| Crystal | Space group | Case | Method | Remark | Result | measured |
|---|---|---|---|---|---|---|
| orthorhombic MoW2Al6 intermetallic | C222 | - | r²SCAN | - | volume 15.2 Å³ per atom | - |
| rhombohedral Hf2Si5C7 | R3m | - | r²SCAN | - | formation energy -0.21 eV per atom | - |
| tetragonal In2Ga2AsSb3 | P4mm | - | r²SCAN | - | formation energy 0.04 eV per atom | - |
| orthorhombic indium monosulfide | - | - | DD-RSH-CAM | - | computed smallest direct gap 2.269 eV | smallest direct gap = 2.58 eV (orthorhombic, single crystal, 10 K, optical absorption) |
| Ti5Ru6 | Immm | -2% biaxial strain in the (100) plane | PET-OMAD-S (machine-learned potential) | - | energy relative to the unstrained cell 12.92 meV/atom; mean in-plane stress, positive in tension -7.346 GPa | - |
| trigonal Sn2Zn2SeTe3 | P3m1 | - | r²SCAN+rVV10 | - | formation energy -0.25 eV per atom | - |
| C3H3BrN2O3 | P21/m | -0.5% biaxial strain in the (001) plane | HISS | - | computed band gap 4.67 eV | - |
| PtRuGeSi | Pm | - | SCAN | doubtful: it includes the strain energy of another functional's geometry | formation energy -0.62 eV per atom | - |
| tetragonal lanthanum tantalate | I41/amd | - | vdW-DF-cx | - | volume 16.5 Å³ per atom | LaTaO4 (Cmc21): volume = 13.61 Å³/atom (diffraction) |
| monoclinic Cs2PtIClBr2 | Pm | - | r²SCAN | - | volume 42.6 Å³ per atom | - |
| Sr2VNbO6 | C2/m | spins ferromagnetic | v2-sregTM | - | density of states within about 0.4 eV of the Fermi level 0.304 states/eV per atom | - |
| monoclinic Fe2Co2Pt4Ni5 intermetallic | Cm | - | PET-OMat-S (machine-learned potential) | - | formation energy -0.09 eV per atom | - |